D022 titanium trialuminide was studied in r2SCAN, where its volume equals 15.6 Å³/atom.
Within PET-OMAD-S (machine-learned potential), β-cristobalite silicon dioxide (space group I-42d) is found to have a volume of 15.2 Å³/atom. Measurements on SiO2 (P3121) find a volume of 12.56 Å³/atom (diffraction).
rhombohedral ScAlN2 (space group R-3m) was studied in LDA, where its volume equals 9.5 Å³/atom.
Within MACE-MPA-0 (machine-learned potential), tetragonal TiAlN2 (space group P4/nmm) is found to have a volume of 9.1 Å³/atom.
trigonal CaGaSiH (space group P3m1) was studied in MACE-MPA-0 (machine-learned potential), where its volume equals 16.9 Å³/atom. As measured, it has a volume of 17.26 Å³/atom (diffraction).
Na2HgO2 (space group I4/mmm) (-3% biaxial strain in the (001) plane) was studied in PET-OMat-S (machine-learned potential), where its volume equals 15.3 Å³/atom. Experiment gives unstrained Na2HgO2 (I4/mmm) a volume of 15.49 Å³/atom (diffraction).
Within LDA, tetragonal Ga2AlAs3 (space group I-4m2) is found to have a volume of 22.2 Å³/atom.
delta-AuSn (+1.6% biaxial strain in the (11-20) plane) was studied in PW91, where its volume equals 24.2 Å³/atom. In experiments on unstrained AuSn (P63/mmc), the volume is 22.35 Å³/atom (diffraction).
Within r2SCAN+D3(BJ), CdCl2 (space group R-3m) (+2.4% uniaxial strain along [11-20]) is found to have a volume of 24.9 Å³/atom. In experiments on unstrained CdCl2 (R-3m), the volume is 24.94 Å³/atom (diffraction).
trigonal AlB2N2P (space group P3m1) (-1% biaxial strain in the (0001) plane) was studied in LDA, where its volume equals 9.2 Å³/atom.
Within PBEsol, tetragonal TaAgCuAl (space group P4mm) is found to have a volume of 14.9 Å³/atom.
Within r2SCAN, hexagonal RuCu (space group P-6m2) is found to have a volume of 12.8 Å³/atom.
LaRuGa (space group P4/nmm) was studied in r2SCAN, where its volume equals 23.0 Å³/atom.
Within MEAM (force field), hcp Mg (space group P63/mmc) is found to have a volume of 23.2 Å³/atom. Measurements on Mg (P63/mmc) find a volume of 23.79 Å³/atom (diffraction).
fcc Ir (space group Fm-3m) (at 5 GPa) was studied in r2SCAN, where its volume equals 14.0 Å³/atom. As measured, Ir (Fm-3m) at ambient pressure has a volume of 14.15 Å³/atom (diffraction).
Within MACE-MPA-0 (machine-learned potential), tetragonal WTa3 (space group P4/mmm) is found to have a volume of 17.7 Å³/atom.
orthorhombic iron diselenide was studied in SCAN, where its volume equals 16.4 Å³/atom. In experiments on it, the volume is 16.61 Å³/atom (diffraction).
Within LDA, inverse perovskite Sr3NSb is found to have a volume of 26.3 Å³/atom.
tetragonal MoTaCN (space group P4/mmm) was studied in PBEsol, where its volume equals 10.4 Å³/atom.
Within SevenNet-0 (machine-learned potential), RuAgPt2 (space group P3m1) is found to have a volume of 15.7 Å³/atom.
Within PBE, Al2AsP (space group P-4m2) is found to have a volume of 22.2 Å³/atom.
Within PET-OMat-S (machine-learned potential), cubic CsCdCl3 (space group Pm-3m) (at 1.5 GPa) is found to have a volume of 29.0 Å³/atom. Measurements on CsCdCl3 (Pm-3m) at ambient pressure find a volume of 28.12 Å³/atom (diffraction).
K2Te (space group Fm-3m) (+2% uniaxial strain along [001]) was studied in r2SCAN, where its volume equals 46.1 Å³/atom. Experimentally, unstrained K2Te (Fm-3m) has a volume of 45.15 Å³/atom (diffraction).
Within PBEsol, hexagonal Ni3O (space group P6322) is found to have a volume of 9.9 Å³/atom.
Within PBEsol, trigonal Hf2N2S (space group P-3m1) is found to have a volume of 13.9 Å³/atom.
Within PET-OMat-S (machine-learned potential), tetragonal AlB2N3 (space group I-4m2) (+0.5% biaxial strain in the (100) plane) is found to have a volume of 7.4 Å³/atom.
cubic rhenium trioxide was studied in PET-OMAD-S (machine-learned potential), where its volume equals 13.2 Å³/atom. Experiment gives ReO3 (Pm-3m) a volume of 13.02 Å³/atom (diffraction).
trigonal CdH2O2 (space group P-3m1) was studied in PET-MAD-S 1.6+D3(BJ) (machine-learned potential), where its volume equals 9.8 Å³/atom. When CdH2O2 (Cm) is measured, the volume is 9.85 Å³/atom (diffraction).
half-Heusler LiMgAs (at 20 GPa) was studied in LDA+SOC, where its volume equals 14.8 Å³/atom.
Within PET-OMat-S (machine-learned potential), SnAu5 (space group F-43m) is found to have a volume of 20.3 Å³/atom. In the lab, SnAu5 (R32) shows a volume of 17.88 Å³/atom (diffraction).
Within PBEsol, rhombohedral BaHgO2 (space group R-3m) (-1.5% biaxial strain in the (0001) plane) is found to have a volume of 22.9 Å³/atom. In experiments on unstrained BaHgO2 (P6322), the volume is 20.59 Å³/atom (diffraction).
B2 YIr was studied in PBEsol, where its volume equals 19.4 Å³/atom. As measured, it has a volume of 19.65 Å³/atom (diffraction).